Formula	Space group	Case	Functional	Result	lab value
PbHg2S3	#9	-	DFT-r2SCAN	crystal density 7.062 g/cm3; mean distance to the closest neighbouring atom 2.597 Å; unit cell dimension a 6.890 Å; b-axis length 14.56 Å; c 6.868 Å; β (conventional cell) 105.9 deg	-
Hf3Pd4Si4	#71	-	DFT-r2SCAN	crystal density 10.22 g/cm3; mean distance to the closest neighbouring atom 2.516 Å; unit cell dimension a 3.965 Å; b-axis length 6.755 Å; c 13.03 Å; average distance from the Hf site to its first coordination shell 2.907 Å	-
K2CaPbCl6	#225	-	DFT-HSE06	crystal density 2.641 g/cm3; mean distance to the closest neighbouring atom 2.953 Å; unit cell dimension a 11.06 Å; avg. NN distance at the Cl site (2 neighbors) 2.765 Å	-
ordered InAs0.5P0.5	#26	-	DFT-r2SCAN	crystal density 5.145 g/cm3; mean distance to the closest neighbouring atom 2.579 Å	-
cubic perovskite BaPbO3	-	-	DFT-r2SCAN	crystal density 8.208 g/cm3; mean distance to the closest neighbouring atom 2.327 Å; unit cell dimension a 4.298 Å; avg. NN distance at the Pb site (6 neighbors) 2.149 Å	density = 8.3 g/cm³ (perovskite), a = 4.273 Å (cubic perovskite)
Zn3SnS4	Pm-3m	-	DFT-PBEsol	crystal density 5.196 g/cm3; mean distance to the closest neighbouring atom 2.606 Å; unit cell dimension a 5.212 Å; avg. NN distance at the Zn site (6 neighbors) 2.606 Å	-
Ag6Pd	#148	-	DFT-r2SCAN	crystal density 10.60 g/cm3; mean distance to the closest neighbouring atom 2.849 Å; unit cell dimension a 7.612 Å; c 7.060 Å; avg. NN distance at the Pd site (12 neighbors) 2.870 Å	-
W2PtCo2Si4	P3m1	-	DFT-r2SCAN	crystal density 10.07 g/cm3; mean distance to the closest neighbouring atom 2.368 Å; unit cell dimension a 3.876 Å; c 10.05 Å; avg. NN distance at the Pt site (8 neighbors) 2.532 Å	-
Hf4MgN2Se	#187	-	DFT-r2SCAN	crystal density 10.83 g/cm3; mean distance to the closest neighbouring atom 2.420 Å; unit cell dimension a 3.299 Å; c 13.75 Å; avg. NN distance at the Se site (6 neighbors) 2.718 Å	-
Zr2Nb3Te4	#8	-	DFT-PBEsol	crystal density 7.984 g/cm3; mean distance to the closest neighbouring atom 2.830 Å; unit cell dimension a 14.70 Å; b-axis length 3.730 Å; c 10.41 Å; β (conventional cell) 134.9 deg	-
YAgO3	#167	-	DFT-r2SCAN	crystal density 6.479 g/cm3; mean distance to the closest neighbouring atom 2.124 Å; unit cell dimension a 5.776 Å; c 13.03 Å; avg. NN distance at the Ag site (6 neighbors) 2.102 Å	-
C24H15PF6O8S8	#2	-	rVV10	crystal density 1.994 g/cm3; mean distance to the closest neighbouring atom 1.328 Å; unit cell dimension a 7.130 Å; b-axis length 9.981 Å; c 10.77 Å; avg. NN distance at the P site (6 neighbors) 1.647 Å	a = 7.248, b = 10.268, c = 10.859 Å (270 K, synchrotron X-ray diffraction, on the paper's own axes)
CoRu2Pd3	#155	-	DFT-PBEsol	crystal density 11.88 g/cm3; mean distance to the closest neighbouring atom 2.667 Å; unit cell dimension a 4.633 Å; c 13.09 Å; avg. NN distance at the Ru site (12 neighbors) 2.675 Å	-
MnCo2Ge	Fm-3m	-1.6% biaxial strain in the (001) plane	DFT-r2SCAN	crystal density 8.989 g/cm3; mean distance to the closest neighbouring atom 2.452 Å; minimum first-shell distance around Ge 2.452 Å; maximum first-shell bond length around germanium 2.452 Å; out-of-plane strain normal to (001) 1.866 %	-
ZnTi2O4	#63	-	DFT-r2SCAN	crystal density 5.403 g/cm3; mean distance to the closest neighbouring atom 2.035 Å; unit cell dimension a 2.891 Å; b-axis length 9.556 Å; c 10.02 Å; avg. NN distance at the Ti site (6 neighbors) 2.041 Å	-
Sc4Sb2PS	#123	-	DFT-r2SCAN	crystal density 4.579 g/cm3; mean distance to the closest neighbouring atom 2.803 Å; unit cell dimension a 5.606 Å; c 5.613 Å; avg. NN distance at the S site (6 neighbors) 2.804 Å	-